Calculated properties

jadeite (AlNaSi2O6), -1.5% biaxial strain in the (001) plane
functional: mBJ
mean electron mass: 0.49 electron masses

ZnCaAsI (Pmm2)
functional: GGA-PBEsol
calculated band gap: 1.06 eV

InAg (P-6m2), +4.5% biaxial strain in the (0001) plane, other dimensions held
functional: WC+SOC
density of states within about 0.2 eV of the Fermi level: 0.329 states/eV per atom
mean Fermi velocity: 11.08 10⁵ m/s

PdCoFe2 (P4/mmm), on the lattice of Fe2CoNi
functional: GGA-PBE
remark: doubtful
spin polarisation near the Fermi level: -9.93 %

Si3C2Ge (P3m1)
functional: PET-OMat-S (machine-learned potential)
volume: 13.2 Å³ per atom

SiGe (P6_3/mmc)
functional: GGA-PBEsol
density of states within about 0.2 eV of the Fermi level: 0.367 states/eV per atom
mean Fermi velocity: 11.06 10⁵ m/s
energy relative to the C2/m structure: 255.4 meV/atom

InAl2As3 (P3m1)
functional: GFN1-xTB (tight binding)
remark: without LO-TO splitting
top optical phonon: 351 cm⁻¹

OsTaLi2O6 (R3)
functional: MACE-MPA-0 (machine-learned potential)
remark: without LO-TO splitting
top optical phonon: 821 cm⁻¹

Sb2Se3 (Pnma), +2% biaxial strain in the (100) plane
functional: PBEsol+D3(BJ)
remark: doubtful
mean electron mass: 0.29 electron masses
experiment: unstrained Sb2Se3 (Pnma): electron mass = 2.2 m_e

AlCu2ScO4 (C2/m)
functional: SevenNet-l3i5+D3(BJ) (machine-learned potential)
volume: 11.3 Å³ per atom

AlSb (F-43m)
functional: PET-MAD-S 1.6+D3(BJ) (machine-learned potential)
volume: 29.1 Å³ per atom
experiment: volume = 28.86 Å³/atom (diffraction)

CuAu I, -0.5% biaxial strain in the (001) plane
functional: GGA-PBEsol
remark: doubtful
mean Fermi velocity: 9.703 10⁵ m/s
energy relative to the unstrained cell: 0.354 meV/atom

tetragonal TiBaO3 (P4mm), at 7.5 GPa
functional: PET-OMat-S (machine-learned potential)
lowest optical phonon at the zone centre (negative if imaginary): -110.9 cm⁻¹

kesterite SnZnAg2S4
functional: r²SCAN
calculated smallest direct gap: 0.954 eV

In3Ga3AlSb7 (R3m), -1% uniaxial strain along [0001]
functional: LAK
energy relative to the unstrained cell: 0.921 meV/atom
uniaxial stress, positive in tension: -0.850 GPa

Sn2GePb7 (Imm2)
functional: LDA
volume: 34.7 Å³ per atom

WNbTe4, sheet, -1.5% biaxial strain in its plane
functional: GGA-PBE
density of states within about 0.2 eV of the Fermi level: 0.659 states/eV per atom
energy relative to the unstrained cell: 4.798 meV/atom
mean in-plane stress, positive in tension: -1.448 N/m

BiSnMn6 (P-6m2)
functional: GGA-PBE
energy of formation: 0.26 eV per atom

Sn3S5Se (P3m1), -2.25% biaxial strain in the (0001) plane
functional: PBE+D3(BJ)
calculated smallest direct gap: 1.195 eV

WO3 (P-42_1m), +1% uniaxial strain along [110]
functional: HSE06@PBE
calculated smallest direct gap: 3.002 eV
experiment: unstrained WO3 (P21/c): smallest direct gap = 3.5 eV (direct optical gap, photoelectrochemical)

GaAl2LuO6 (R3)
functional: GGA-PBEsol
bulk modulus: 198 GPa

ZnCdS2 (R3m), -3% biaxial strain in the (0001) plane
functional: PET-OMAD-S (machine-learned potential)
volume: 21.1 Å³ per atom

In6P2As3Sb (P3m1)
functional: PET-OMAD-S (machine-learned potential)
shear modulus (Hill average): 26.92 GPa
Young's modulus (Hill average): 70.82 GPa
elastic constant C11: 100.9 GPa
elastic constant C12: 41.30 GPa
elastic constant C13: 50.38 GPa
elastic constant C33: 89.04 GPa

PtVSe4 (P-3m1)
functional: PBE+D3(BJ)
density: 7.763 g/cm³
mean distance to the nearest neighbour: 2.512 Å
lattice constant a: 3.615 Å
lattice constant c: 10.62 Å
mean distance from the V site to its 6 nearest neighbours: 2.529 Å